Calculated properties

Calculations on rhombohedral Bi1 Ca2 O6 Sb1 in R3̄ (in the Ba₂BiSbO₆ lattice) with mBJ yield a theoretical band-gap energy of 3.06 eV.
Calculations on magnesite (MgCO₃) in R3̄c with r2SCAN+D4 yield a theoretical band-gap energy of 5.74 eV.
With LDA, we obtain for rhombohedral Ga3 In1 P1 Sb3 in R3m a theoretical band-gap energy of 0.00 eV.
When Fe1 S1 (phase not stated) is measured, the band gap is 0.1 eV. With HISS, we obtain for tetragonal Fe1 S1 in P4/nmm a theoretical band-gap energy of 0.00 eV.
With SCAN+rVV10, we obtain for WNb in P21/m (on the lattice of TaNb) a theoretical band-gap energy of 0.00 eV.
Calculations on rhombohedral Al2 C1 O1 in R3̄m with HSE yield a theoretical band-gap energy of 1.76 eV.
Calculations on tetragonal Ru3 Si2 Zn1 in P4/mmm with HSE yield a theoretical band-gap energy of 0.00 eV.
When unstrained ScB2 (P6/mmm) is measured, the band gap is 0 eV (a metal, no gap). Calculations on AlB2-type ScB₂ (uniaxial [0001] strain of -1.5%) with HSE yield a theoretical band-gap energy of 0.00 eV.
Calculations on orthorhombic Ba1 Ca2 O3 in Immm (in the BaSr₂O₃ lattice) with Hartree-Fock+SOC yield a theoretical band-gap energy of 11.76 eV.
Calculations on orthorhombic Mo1 Nb2 O8 in Cmm2 with HSE12 yield a theoretical band-gap energy of 2.91 eV.
With GLLB-SC, we obtain for double perovskite Ba₂ScNbO₆ (at 8 GPa) a theoretical band-gap energy of 5.42 eV.
In experiments on MoNi4 (I4/m), the band gap is 0 eV (metallic, no gap). With GGA-PBEsol, we obtain for β-MoNi₄ a theoretical band-gap energy of 0.00 eV.
Calculations on rhombohedral La2 Rh1 Te1 in R3̄m with HSE yield a theoretical band-gap energy of 0.00 eV.
Calculations on hexagonal Ca1 O6 Si1 Te1 in P6̄c2 (uniaxial [0001] strain of +3%) with HLE16 yield a theoretical band-gap energy of 3.75 eV.
As measured, LaVO4 (monoclinic monazite, P21/c) at ambient pressure has a band gap of 3.5 eV (powder). With HSE, we obtain for LaVO4 in P4/nbm (at 1.5 GPa) a theoretical band-gap energy of 4.06 eV.
With r²SCAN, we obtain for orthorhombic Ge2 Mo1 Si2 W1 in Cmmm a theoretical band-gap energy of 0.00 eV.